{"formula": "Ba5IrO8", "sg": "P-1", "xc": "r2SCAN meta-GGA", "magnetic moment per atom [Bohr magnetons per atom]": 0.00}
{"formula": "Mg3MoN4", "sg": "Pmn21", "xc": "r2SCANh", "magnetic moment per atom [Bohr magnetons per atom]": 0.00}
{"formula": "AlLaO12Ti3Zn3", "sg": "R-3", "xc": "r2SCAN meta-GGA", "magnetic moment per atom [Bohr magnetons per atom]": 0.00}
{"formula": "B7Ba3HO24Si5", "sg": "P1", "xc": "r2SCAN meta-GGA", "magnetic moment per atom [Bohr magnetons per atom]": 0.00}
{"formula": "CaGa2Nd2O8Sr", "sg": "P21", "xc": "rev-vdW-DF2", "remark": "4f moments left out", "magnetic moment per atom [Bohr magnetons per atom]": 0.00}
{"formula": "C3Ti2Zr", "sg": "P-3m1", "xc": "r2SCAN meta-GGA", "magnetic moment per atom [Bohr magnetons per atom]": 0.00}
{"formula": "Al2W3N6", "sg": "P63/mcm", "xc": "r2SCAN meta-GGA", "magnetic moment per atom [Bohr magnetons per atom]": 0.00}
{"formula": "Li4Ca3AlPN6", "sg": "Cm", "xc": "r2SCAN meta-GGA", "magnetic moment per atom [Bohr magnetons per atom]": 0.00}
{"formula": "BaMgH3F", "sg": "Pnma", "xc": "r2SCAN0", "magnetic moment per atom [Bohr magnetons per atom]": 0.00}
{"formula": "Ni3Rh2", "sg": "Immm", "xc": "r2SCAN meta-GGA", "magnetic moment per atom [Bohr magnetons per atom]": 0.89}
{"formula": "La4Mg3O18W3", "sg": "C2/m", "xc": "HSE06 hybrid DFT", "magnetic moment per atom [Bohr magnetons per atom]": 0.00}
{"formula": "LuNpO4", "sg": "I41/amd", "xc": "HSE06 hybrid DFT", "remark": "the magnetic order is undecided", "magnetic moment per atom [Bohr magnetons per atom]": 0.00}
{"formula": "SnSe5", "sg": "C2/m", "xc": "r2SCAN+rVV10", "magnetic moment per atom [Bohr magnetons per atom]": 0.00}
{"formula": "C6Hf4Sc4Sn", "sg": "P2/m", "xc": "DFT (PBEsol)", "magnetic moment per atom [Bohr magnetons per atom]": 0.00}
{"formula": "As4BaCs2K3Li3MgNi2S4", "sg": "P-1", "xc": "r2SCANh", "magnetic moment per atom [Bohr magnetons per atom]": 0.00}
{"formula": "B4Nb4ReW", "sg": "P4/m", "xc": "r2SCAN meta-GGA", "magnetic moment per atom [Bohr magnetons per atom]": 0.00}
{"formula": "O4TiV", "sg": "P42/m", "xc": "r2SCAN meta-GGA", "remark": "the magnetic order is undecided", "magnetic moment per atom [Bohr magnetons per atom]": 0.17}
{"formula": "Ge17Y6", "sg": "P-62m", "xc": "r2SCAN meta-GGA", "magnetic moment per atom [Bohr magnetons per atom]": 0.00}
{"formula": "CCo48Si23", "sg": "Pm", "xc": "r2SCAN meta-GGA", "magnetic moment per atom [Bohr magnetons per atom]": 0.52}
{"formula": "V2Ge2C", "sg": "P63/mmc", "xc": "r2SCAN meta-GGA", "magnetic moment per atom [Bohr magnetons per atom]": 0.00}
{"formula": "BLi", "sg": "R-3m", "xc": "r2SCAN+D4", "magnetic moment per atom [Bohr magnetons per atom]": 0.00}
{"formula": "Yb2V2O7", "sg": "Fd-3m", "xc": "r2SCAN meta-GGA", "remark": "the magnetic order is undecided", "magnetic moment per atom [Bohr magnetons per atom]": 0.00, "lab value": "net moment 0.482 μB/atom (give or take 0.1, at 4.2 K, by bulk magnetic measurements)"}
{"formula": "C48La9O8", "sg": "P-3m1", "xc": "r2SCAN+rVV10", "magnetic moment per atom [Bohr magnetons per atom]": 0.06}
{"formula": "IOSm", "sg": "P4/nmm", "xc": "r2SCAN meta-GGA", "remark": "4f moments left out", "magnetic moment per atom [Bohr magnetons per atom]": 0.00}
{"formula": "NaPd4Si4Sr", "sg": "P4mm", "xc": "r2SCAN meta-GGA", "magnetic moment per atom [Bohr magnetons per atom]": 0.00}
{"formula": "ordered In0.5Al0.5F2", "sg": "P4/mbm", "xc": "r2SCAN+rVV10", "magnetic moment per atom [Bohr magnetons per atom]": 0.00}
{"formula": "AsSe2", "sg": "C2", "xc": "optB86b-vdW", "magnetic moment per atom [Bohr magnetons per atom]": 0.00}
{"formula": "TmAl2Ge2", "sg": "P4/nmm", "xc": "r2SCAN meta-GGA", "remark": "4f moments left out", "magnetic moment per atom [Bohr magnetons per atom]": 0.00}
{"formula": "IrK3LaO6", "sg": "R-3c", "xc": "r2SCAN meta-GGA", "magnetic moment per atom [Bohr magnetons per atom]": 0.00}
{"formula": "Ba3Cu3NaP3", "sg": "R3m", "xc": "r2SCAN+rVV10", "magnetic moment per atom [Bohr magnetons per atom]": 0.00}
{"formula": "Li10Mg3Zn7N10", "sg": "P-4m2", "xc": "r2SCAN meta-GGA", "magnetic moment per atom [Bohr magnetons per atom]": 0.00}
{"formula": "BaCuTe3Y", "sg": "Cmcm", "xc": "r2SCAN+rVV10", "magnetic moment per atom [Bohr magnetons per atom]": 0.00}